| formula | space group | system | method | result | experimental value |
|---|---|---|---|---|---|
| orthorhombic W3N8 | #65 | +0.5% isotropic strain within the (100) plane | GGA-PBE | a 6.647 Å; unit-cell parameter b 10.46 Å; c-axis lattice parameter 3.922 Å; D_calc 8.081 g/cm³; mean nearest-neighbour distance 1.973 Å; shortest W nearest-neighbour distance 1.961 Å | - |
| tetragonal PbCuO2 | #123 | - | AM05 | ΔE_f -0.79 eV per atom | - |
| orthorhombic Pd3Nb2S8 | #55 | - | r²SCAN | m_h* (harmonic average over directions) 0.777 mₑ | - |
| Sn5Ge7 | C2 | +3% biaxial strain in the (010) plane | r²SCAN | atomic volume 26.1 Å^3/atom | - |
| rock salt InP | - | - | HSE06+D3(BJ) | calculated E_g 0.00 eV | InP (zinc blende, F-43m): band gap 1.34 eV (300 K) |
| La2FeScO6 | P4/mmm | - | CHGNet 0.3.0 (machine-learned potential) | lowest zone-center optical phonon frequency (negative if imaginary) -264.1 cm⁻¹ | - |
| trigonal ZrSiC2 | #156 | - | GGA-PBEsol | lowest zone-center optical phonon frequency (negative if imaginary) 19.12 cm⁻¹ | - |
| tetragonal TaTe4 | #124 | - | GGA-PBE | D_calc 7.525 g/cm³; mean nearest-neighbour distance 2.899 Å; a 6.636 Å; c-axis lattice parameter 6.929 Å; average Ta-site bond length (8 nearest neighbors) 2.899 Å | a = 6.515, c = 6.811 Å (X-ray diffraction) |